Computed values

PET-OMat-S (machine-learned potential) predicts that La2NBi (#129) has a volume per atom of 28 Å^3/atom.

r²SCAN gives Sc4Pt2AgZn (R-3m) a volume per atom of 18 Å^3/atom.

r2SCAN+D3(BJ) gives K5LiSb2 (#166) a volume per atom of 37 Å^3/atom.

GGA-PBEsol predicts that Ti3Cu4Si2 (#189) has a volume per atom of 13 Å^3/atom.

GGA-PBEsol gives Co3Cu5 (#10) a volume per atom of 11 Å^3/atom.

GGA-PBEsol predicts that AlB2-type CrB2 (P6/mmm) has a volume per atom of 7 Å^3/atom. Experiment gives CrB2 (P6/mmm) a volume of 7.82 Å³/atom (diffraction).

PET-OMat-S (machine-learned potential) predicts that InGa2B2N5 (P1) has a volume per atom of 10 Å^3/atom.

r2SCAN+D3(BJ) predicts that In2Al3GaTe5Se (#8) has a volume per atom of 32 Å^3/atom.